First-principles data

germanium nitride (space group I-43d), C_N center, x_C = 6.25% | HSE06@PBE | calculated largest energy gap near the Fermi level 2.175 eV | calculated occupied-unoccupied gap 2.175 eV | total magnetic moment per cell 1 μ_B | maximum spin magnetic moment on a single atom 0.235 μ_B
bismuth telluride, freestanding sheet | DFT-PBE | calculated largest energy gap near the Fermi level 0.933 eV | calculated occupied-unoccupied gap 0.933 eV
chalcopyrite cadmium tin arsenide, Ge_Sn center, 1 of 8 replaced | hybrid DFT (HSE06) | calculated largest energy gap near the Fermi level 0.216 eV | calculated occupied-unoccupied gap 0.216 eV [experiment: undoped CdSnAs2 (I-42d): band gap 0.26 eV]
InGa2AlS6 (space group R3), neutral S vacancy (site 2 of 2), 30-atom cell | DFT-PBE | calculated largest energy gap near the Fermi level 1.112 eV | calculated occupied-unoccupied gap 1.112 eV
Tl3AsSe3 (space group R3m), Ge substituting for Tl, 1 in 12 | DFT (r2SCAN) | calculated largest energy gap near the Fermi level 0.881 eV | calculated occupied-unoccupied gap 0.000 eV [experiment: undoped Tl3AsSe3 (R3m): band gap 1.3 eV]
ordered Si0.875Ge0.125 (space group Cm), neutral V_Si center (site 7 of 7), cell size N_atoms = 32 | HSE06@PBE (remark: doubtful: the cell, or its vacuum, may be too small for this result) | calculated largest energy gap near the Fermi level 0.821 eV | calculated occupied-unoccupied gap 0.821 eV
Ge2HfO8Zr (space group I-4), Sb_Ge center (site 2 of 2), 1 of 4 replaced | DFT-PBEsol | calculated largest energy gap near the Fermi level 2.105 eV | calculated occupied-unoccupied gap 0.000 eV
Mo4S3SeTe4, neutral V_Mo center (next to 2 S, 1 Se and 3 Te) in a sheet, cell size N_atoms = 36 | hybrid DFT (HSE06) (remark: doubtful) | calculated largest energy gap near the Fermi level 0.491 eV